DFT results

According to DFT-r2SCAN, ZnAs4 (space group P21/c) has an opaque-surface solar absorptance α_sol of 57 %, a light transmittance τ_v of a 10 nm layer of 25 %, a hyperbolic bandwidth of 0.00 eV and an average interband contribution to Im(ε) in the 800–2500 nm range of 4.4. At the DFT-r2SCAN level, La8Ge5S (space group I-4) shows a ρλ figure of merit along the worst transport axis of 47.2 ×10⁻¹⁶ Ω m² and a degree of transport spin polarisation of 51 %. According to DFT-r2SCAN, Li2CrPoO6 (space group R3) has a 3d orbital population per Cr atom (occupied states) of 3.9, a normalized first moment of the occupied Cr 3d projected density of states about the VBM of -4.27 eV, a 6p orbital population per Po atom (occupied states) of 1.7, a normalized first moment of the occupied Po 6p projected density of states about the VBM of -4.02 eV, a 2p orbital population per O atom (occupied states) of 4.9 and a normalized first moment of the occupied O 2p projected density of states about the VBM of -2.58 eV. According to DFT-r2SCAN, TlIO3 (space group R3m) has a bulk-to-shear modulus ratio of 1.89, a longitudinal wave velocity of 2.63 km s⁻¹, a transverse speed of sound of 1.47 km s⁻¹, a Debye-averaged speed of sound of 1.63 km s⁻¹, a Θ_D of 184 K and a minimum lattice thermal conductivity of 0.44 W/m-K. At the r2SCAN+U level, AgCu3O4 (space group P4_2/m) shows an electric field gradient (EFG) V_zz at silver nuclei of 8.41 ×10²¹ V/m², an EFG asymmetry parameter η at the Ag site of 0.00, an electric field gradient (EFG) V_zz at oxygen nuclei of 4.01 ×10²¹ V/m², an EFG asymmetry parameter η at the O site of 0.67, a magnitude of the O quadrupole coupling constant of 2.48 MHz and a highest zero-field quadrupole resonance frequency of the O nuclei of 0.693 MHz. According to r2SCAN+rVV10, NbF5 (space group Pnma) has a ΔH_f of -3.35 eV atom⁻¹. In experiments on NbF5 (C2/m), the formation enthalpy is -1814 kJ/mol, or -3.133 eV per atom (at 298 K, by fluorine combustion calorimetry). At the DFT-r2SCAN level, KLiCN2 (space group P2/c) shows a volume per atom of 13.7 Å³ per atom. According to DFT-r2SCAN, ZnBeSe2 (space group Pmc2_1) has a hole effective mass along [100] of 0.29 m₀, a c-axis hole effective mass of 1.5 m₀ and a hole eff. mass (b direction) of 1.5 m₀.